GGA-PBEsol predicts that a (010)-oriented surface of monoclinic Ga2AlAsSe3 (space group Cm, #8) (film thickness 9.7 Å) (remark: doubtful: the cell's symmetry or starting geometry may have kept it from a lower structure) has a γ_surf of 0.50 J m⁻².

r²SCAN gives a Cu_Co center in tetragonal BaCoGa6 (space group P4/mmm, #123) (1 out of 4) a N(E) within ~0.4 eV of EF of 0.429 states/eV per atom.

GGA-PBEsol gives a (11-20)-oriented surface of hexagonal lanthanum indate (LaInO3) (space group P63/mmc, #194) (film thickness 7.6 Å) a VBM depth below vacuum of 5.23 eV.

SOGGA predicts that Si substituting for In (site 2 of 2) in In2Te5 (space group P1) (1 in 8) (remark: doubtful: it includes the strain energy of another functional's geometry) has a ΔE_sub of 1.16 eV.

SOGGA11 gives a neutral Li_i center in trigonal LiSrZnF6 (space group P312, #149) (27-site supercell) a N(E) within ~0.4 eV of EF of 0.638 states/eV per atom.

r2SCAN+D3(BJ) predicts that an atomically thin sheet of monoclinic NpSeO5 (space group P21/m, #11) (number of layers: 1) has a largest atomic spin magnetic moment of 0.767 μB.

HSE predicts that a (010)-oriented surface of orthorhombic Hf6CN5 (space group Cmmm, #65) (film thickness 20.4 Å) has a N(E) within ~0.2 eV of EF of 0.220 states/eV per atom.

GGA-PBEsol gives an Au_Si center (4-fold site) in hexagonal Pt2Si3 (space group P63/mmc, #194) (1 out of 18) a ΔE_sub of 1.03 eV.

r²SCAN gives a (100)-oriented surface of monoclinic Ga5P3As2 (space group C2, #5) (film thickness 13.1 Å) a calculated band gap of 1.27 eV. Experimentally, bulk GaAs0.4P0.6 (alloy, F-43m) has a band gap of 2.1 eV (300 K).

r²SCAN gives a neutral V_Mg center in tetragonal MgTi2Sn (space group P4/mmm, #123) (32-atom supercell, elemental reference states) a defect formation energy of 1.46 eV.

GGA-PBEsol predicts that a (101)-oriented surface of tetragonal Co2Fe (space group I4/mcm, #140) (film thickness 6.8 Å) has an electron work function of 4.34 eV.

DFT-LDA gives a Re_Hg center in wurtzite-stannite Cu2HgSiS4 (1 out of 4) (remark: doubtful: it includes the strain energy of another functional's geometry) a ΔE_sub of 3.41 eV.

r2SCAN+SOC predicts that a (100)-oriented surface of monoclinic Sr2Pt2Al3 (space group C2/m, #12) (film thickness 14.6 Å) (remark: doubtful: it includes the strain energy of another functional's geometry) has a γ_surf of 1.08 J m⁻².

r2SCAN+D3(BJ) predicts that a neutral As_Au center in triclinic AuSnAs (space group P1, #1) (36-atom supercell, elemental reference states) (remark: doubtful: it includes the strain energy of another functional's geometry) has a defect formation energy of 1.11 eV.

r²SCAN gives monoclinic Ti8Co6PdPt (space group P2/m, #10) (remark: doubtful) a mean atomic volume of 14.0 Å^3/atom.

HSE gives rhombohedral Sr2RhGa (space group R3m, #160) (remark: doubtful: it includes the strain energy of another functional's geometry) an E_form of -0.54 eV/atom.

GGA-PBEsol gives rhombohedral Rb4SeTe (space group R-3m, #166) a mean atomic volume of 45.9 Å^3/atom.

r²SCAN predicts that Ag4Al3 (space group I4/mmm) has a cell parameter a of 2.859 Å, a lattice parameter c of 28.25 Å, a mass per unit volume of 7.370 g cm⁻³, a ⟨dNN⟩ of 2.797 Å and a minimum interatomic distance of 2.775 Å.

HISS predicts that monoclinic Sc4CNSe2 (space group P2/m, #10) has a N(E) within ~0.4 eV of EF of 0.230 states/eV per atom.

GGA-PBEsol gives orthorhombic Hf5ZrZn2O2 (space group Amm2, #38) a N(E) within ~0.4 eV of EF of 0.627 states/eV per atom, a VRH shear modulus G of 83.90 GPa, a VRH Young's modulus of 213.7 GPa, a highest zone-center phonon frequency of the computed cell of 458.9 cm^-1, an E_mix (ref. Zr3ZnO and Hf3ZnO, both Cmcm) of 0.218 meV/atom and a Poisson's ratio (Voigt–Reuss–Hill average) of 0.273.

vdW-DF2 predicts that monoclinic CdHgSeTe (space group P2, #3) has a calculated ε(lowest unoccupied) − ε(highest occupied) of 0.176 eV.

r²SCAN gives a neutral V_Cd center (site 1 of 2) in monoclinic Cd2Zn3S5 (space group Cm, #8) (30-site supercell) (remark: doubtful: the moment doesn't fit the electron count, so bands are partly filled on this k-mesh) a total spin magnetic moment of the cell of 1.358 μB and a largest atomic spin magnetic moment of 0.215 μB.

r²SCAN predicts that a (001)-oriented surface of lacunar spinel V4GaSe8 (space group F-43m, #216) (film thickness 10.0 Å) (remark: doubtful: the cells may differ in a second way, such as a distortion that only some of them made, so their differences needn't come from the stated change) has a conduction band minimum below the vacuum level of 5.12 eV.

r2SCAN+SOC predicts that Nb substituting for Ti in TiNi2ZnAl4 (space group I4/mmm) (1 in 4) (remark: doubtful: it includes the strain energy of another functional's geometry) has a ΔE_sub of -0.14 eV.